First-principles data

crystal; space group; system; method; remark; result; experiment
Ag3 Na1 S1 Se3 Zr1; R3m, #160; -; PBEsol; -; mean electron mass 0.26 electron masses; -
kesterite Cu2ZnGeS4; I-4; Na substituting for Zn, 1 in 4; vdW-DF3-opt2; doubtful: it includes the strain energy of another functional's geometry; substitution energy 0.3 eV; -
ordered Hf2CSi0.5Ge0.5; P-6m2, #187; -; HSE03; -; theoretical band gap 0.0 eV; -
Zr4CoNi; I422; (100) surface, 6.3 Å film; HSE06; -; theoretical band gap 0.0 eV; -
Ta; Im-3m; -; PBEsol; -; volume 18 Å³ per atom; volume = 18.06 Å³/atom (diffraction)
PdSbF6; Fm-3m; (001) surface, 12.5 Å film; HSE06; doubtful: the cells may be in different spin or electronic states, so their differences needn't come from the stated change; density of states within about 0.2 eV of the Fermi level 0.365 states/eV per atom; -
Ba1 Cu4 P2(110) surface; C2/m, #12; film 3.8 angstroms in thickness; HSE06; -; theoretical band gap 0.0 eV; -
Ag1 Mg5 Zn2; I4/mcm, #140; Cd_Zn, 12.5% Cd doping; HSE03; -; density of states within about 0.4 eV of the Fermi level 0.304 states/eV per atom; -
Co2 Rh1 Sc3(110) surface; P4/mmm, #123; film 8.8 angstroms in thickness; HSE06; -; work function 4.1 eV; -
As1 Ru1 Se1; P21, #4; -; LDA; -; mean electron mass 0.67 electron masses; -
ordered In0.5Ga0.5S0.5Te0.5; P-6m2, #187; P_Te, 1 out of 8; r2SCAN+D3(BJ); -; "lattice constant a 3.886 Å; lattice constant c 16.88 Å; mean distance from the doped site to its 3 nearest neighbours 2.488 Å; change in volume per atom -2.559 %"; -
Pd6 Sc1 Sn2(10-10) surface; P-62m, #189; film 19.4 angstroms in thickness; r2SCAN+SOC; doubtful: it includes the strain energy of another functional's geometry; surface energy 1.2 J/m²; -